First-principles data

We ran GAM on PbCd₄Se₅ (space group Imm2, #44) and found that its atomic volume is 33.6 A^3/atom. When Cd₃Hg₃S₂Se₄ (space group P3m1, #156) is calculated with r2SCAN meta-GGA, the atomic volume is 28.0 A^3/atom. When Mn3Pb (space group Pm-3m) is calculated with DFT (PBEsol) (remark: not the ground state), the atomic volume is 14.4 A^3/atom. We ran DFT (PBEsol) on LuTaO4 (space group I-4m2) and found that its atomic volume is 14.1 A^3/atom. In the lab, LuTaO4 (P2/c) shows a volume of 11.92 Å³/atom (diffraction). We ran r2SCAN+SOC on FeB-type hafnium monosilicide (space group Pnma, #62) and found that its atomic volume is 16.9 A^3/atom. When it is measured, the volume is 16.97 Å³/atom (diffraction). When Cd₂Sc₃InO₈ (space group R3̄m, #166) (biaxial ε_∥ = -1.2%, (0001) plane) is calculated with r2SCAN meta-GGA, the atomic volume is 13.1 A^3/atom. We ran MS-B86bl on scandium monosulphide (ScS) (space group P6̄m2, #187) and found that its atomic volume is 18.5 A^3/atom. Measurements on ScS (Fm-3m) find a volume of 17.23 Å³/atom (diffraction). We ran PET-OMAD-S (machine-learned potential) on NaLaLi₂Cl₆ (space group R3, #146) and found that its atomic volume is 23.1 A^3/atom. When antiperovskite Sr3PbO (space group Pm-3m) is calculated with DFT-LDA, the atomic volume is 25.7 A^3/atom. Measurements on it find a volume of 27.32 Å³/atom (diffraction). When HfPb (space group Cmcm) is calculated with r2SCAN+SOC, the atomic volume is 24.2 A^3/atom. When LaIrRh (space group Imma, #74) is calculated with r2SCAN meta-GGA, the atomic volume is 18.9 A^3/atom. When KAlSbH (space group R3m, #160) (biaxial ε_∥ = +2%, (0001) plane) is calculated with DFT (PBEsol), the atomic volume is 26.4 A^3/atom. We ran HSE06 hybrid DFT on Hf4N (space group Pm-3m) (-0.75% uniaxial strain along [001]) and found that its atomic volume is 18.3 A^3/atom. We ran r2SCAN+rVV10 on Ta₂CoAl₃ (space group R3̄m, #166) and found that its atomic volume is 14.4 A^3/atom. When CsKMgSe₂ (space group I4̄m2, #119) is calculated with optB88-vdW, the atomic volume is 34.2 A^3/atom. When Ga₄AlP₂Sb₃ (space group R3m, #160) is calculated with r2SCAN meta-GGA, the atomic volume is 25.3 A^3/atom. When Al₂B₂P₃Sb (space group R3m, #160) is calculated with DFT (PBEsol), the atomic volume is 17.6 A^3/atom. When Zr₇Cr (space group Cmmm, #65) is calculated with HSE06 hybrid DFT, the atomic volume is 21.8 A^3/atom. We ran DFT (PBEsol) on NiAuSn (space group I4/mmm, #139) and found that its atomic volume is 17.0 A^3/atom. When Heusler MnPd₂In is calculated with r2SCAN-L, the atomic volume is 16.4 A^3/atom. We ran MACE-MPA-0 (machine-learned potential) on Mg₅Au (space group P4/mmm, #123) and found that its atomic volume is 21.4 A^3/atom. We ran PET-MAD-S 1.6 (machine-learned potential) on Y5N (space group C2/m) and found that its atomic volume is 27.2 A^3/atom. We ran DFT (PBEsol) on BaPdAgGa (space group R3m, #160) and found that its atomic volume is 24.2 A^3/atom. We ran r2SCAN meta-GGA on TiNbMoCu5 (space group P4/mmm) and found that its atomic volume is 13.4 A^3/atom.